The (010) surface of Cd3Zn2Se4Te (Cm) (4.3 Å film) was studied in PBE+D3, where its E_vac − E_VBM equals 5.6 eV.
The (100) facet of In2GaAs3 (indium gallium arsenide) (I-4m2) (8.4 Å thin film) was studied in PBE+D3(BJ), where its E_vac − E_VBM equals 4.8 eV.
The (11-20) surface of SnSi4C3Ge2 (R3m) (3.5 Å film) was studied in DFT-PBEsol, where its E_vac − E_VBM equals 4.7 eV.
Within DFT-PBEsol, a chalcopyrite MgSiN2(110) slab (I-42d) (8.2 Å thin film) is found to have an E_vac − E_VBM of 5.3 eV.
The (11-20) facet of GaAl3Sb4 (gallium aluminum antimonide) (R3m) (8.7 Å thin film) was studied in r²SCAN+D3(BJ), where its E_vac − E_VBM equals 5.0 eV.
Within DFT-r2SCAN, the (001) facet of periclase (MgO) (16.8 Å thin film) is found to have an E_vac − E_VBM of 5.5 eV. In experiments on MgO (Fm-3m), the ionisation energy is 9.1 eV (UPS).
a GeZrO4(100) slab (Cmmm) (9.8 Å thin film) was studied in DFT-PBEsol, where its E_vac − E_VBM equals 7.6 eV.
Within HSE06@PBE, a 2D form of skippenite (Bi2Se2Te) (R-3m) (2-layer stack) is found to have an E_vac − E_VBM of 5.9 eV.
Within DFT-r2SCAN, the (010) facet of Ta2O5 (tantalum oxide) (Cmmm) (19.7 Å thin film) is found to have an E_vac − E_VBM of 5.9 eV.
A sheet of PbBrI (P3m1) (2 layers) was studied in DFT (LDA) (remark: doubtful), where its E_vac − E_VBM equals 6.4 eV.
The (001) surface of SnS2 (Fd-3m) (10.3 Å film) was studied in LAK, where its E_vac − E_VBM equals 6.3 eV. In experiments on SnS2 (2H polytype, hexagonal layered, P-3m1), the ionisation energy is 6.44 eV (single crystal, (001) face, 300 K, XPS valence band and secondary electron cut-off).
Within DFT-PBE, a HgTeWO6(100) slab (P-421m) (5.3 Å thin film) is found to have an E_vac − E_VBM of 7.3 eV.
Within HSE06@PBE, the (001) facet of niningerite (MgS) (7.8 Å thin film) is found to have an E_vac − E_VBM of 6.2 eV.
Within DFT-PBE, a wurtzite CuCl(10-10) slab (P63mc) (9.9 Å thin film) is found to have an E_vac − E_VBM of 5.4 eV.
Within r²SCAN+rVV10, a 2D form of alpha-SnO (5-layer stack) is found to have an E_vac − E_VBM of 4.4 eV. As measured, SnO (P4/nmm) has an ionisation energy of 4.65 eV (film, p-type, measured in air, photoelectron spectroscopy in air).
Within PBE0@PBE, a 2D form of W3MoS8 (tungsten molybdenum sulfide) (Cm) (2-layer stack) (remark: doubtful) is found to have an E_vac − E_VBM of 5.8 eV.
Cd at the Al position (CdAl) (next to 1 Al and 3 S) in a sheet of Al2SeS (Cd doping level: 7.14%) was studied in HSE06@PBE (remark: doubtful), where its E_vac − E_VBM equals 6.5 eV.
Within r²SCAN+rVV10, a sheet of WSSe (R3m) (1 layer) (remark: doubtful) is found to have an E_vac − E_VBM of 5.3 eV.
A 2D form of WS2 (tungsten sulfide) (P63/mmc) (1 monolayer) was studied in rev-vdW-DF2, where its E_vac − E_VBM equals 5.9 eV. Experiment gives WS2 (R3m) an ionisation energy of 5.74 eV (film, 1 layer).
The (100) surface of CdHg4Se5 (I-4m2) (6.6 Å film) was studied in r²SCAN+D3(BJ), where its E_vac − E_VBM equals 5.6 eV.
Within DFT-PBE, the (11-20) surface of delafossite LaCuO2 (R-3m) (5.7 Å film) is found to have an E_vac − E_VBM of 3.3 eV.
The (100) surface of In2SeS (Pmn21) (6.1 Å film) was studied in DFT-PBEsol, where its E_vac − E_VBM equals 5.4 eV.
The (100) surface of MgGeO3 (C2/m) (11.6 Å film) was studied in HSE06@PBE, where its E_vac − E_VBM equals 8.2 eV.
Within rev-vdW-DF2, a 2D form of SnSb2Te4 (R-3m) (2-layer stack) is found to have an E_vac − E_VBM of 4.9 eV.